Calculated properties

At the PBEsol level, LaMoN3 in Pmc21, No. 26 (uniaxially strained by -1.6% along [010]) shows an E_strained − E_unstrained of 2.455 meV atom⁻¹ and a uniaxial stress (tension positive) of -3.935 GPa.
According to r2SCAN, KAsS2 in P-3m1 (remark: without LO-TO splitting) has a highest Γ-point phonon frequency of 279 cm^-1.
According to LDA, MgZn3Se3Te in R3m has a calculated electronic band gap of 0.63 eV.
According to MACE-MPA-0 (machine-learned potential), Hf2SnBiSb2 in Cm, No. 8 has a Voigt–Reuss–Hill shear modulus of 40.14 GPa, a VRH Young's modulus of 105.0 GPa, a maximum zone-centre phonon frequency ω_max of the modelled cell of 184.6 cm^-1, a mixing enthalpy with respect to P-4m2 Hf2SnSb3 and P-4m2 Hf2SnBi3 of 19.32 meV atom⁻¹, a Poisson's ratio (Hill) of 0.308 and an isotropic aggregate V_P of 3.708 km s⁻¹.
According to r2SCAN, Ca2AgAl7 in P-4m2 has a calculated density of 3.017 g/cm^3, an average nearest-neighbour interatomic distance of 2.739 Å, a lattice constant a of 4.262 Å, a lattice parameter c of 11.42 Å and an average Ca-site bond length (16 nearest neighbors) of 3.419 Å.
According to HISS, LiPd2Au9 in P-3m1, No. 164 has a volume per atom of 16.7 Å³ per atom.
At the HISS level, Rh2PtNiAl4 in R-3m, No. 166 shows a volume per atom of 13.0 Å³ per atom.
According to PBEsol, HgBe3S2Se2 in Cmm2, No. 35 has a Voigt–Reuss–Hill shear modulus of 36.53 GPa, a VRH Young's modulus of 94.74 GPa, a maximum zone-centre phonon frequency ω_max of the modelled cell of 540.5 cm^-1, a Poisson's ratio (Hill) of 0.297, an isotropic aggregate V_P of 4.946 km s⁻¹ and a transverse sound velocity v_t of the polycrystalline aggregate of 2.658 km s⁻¹.
According to PBEsol, Rb2Cu2HfS4 in C222, No. 21 (uniaxially strained by +3% along [001]) has a min. optical phonon freq. at Γ (imag. as negative) of 53.15 cm^-1.
At the HSEsol level, CoSnCl5F in P1, No. 1 shows a magnetic moment per atom of 0.38 Bohr magnetons per atom.
According to r2SCAN+SOC, CaYIr2Rh2 in Imm2, No. 44 has an enthalpy of formation of -0.69 eV/atom.
Measurements on BN (hexagonal layered, P63/mmc) find a smallest direct gap of 6.36 eV (film, 300 K, photocurrent excitation spectroscopy). At the PBEsol level, cubic BN (uniaxially strained by -1% along [111]) shows a calculated smallest direct gap of 8.693 eV.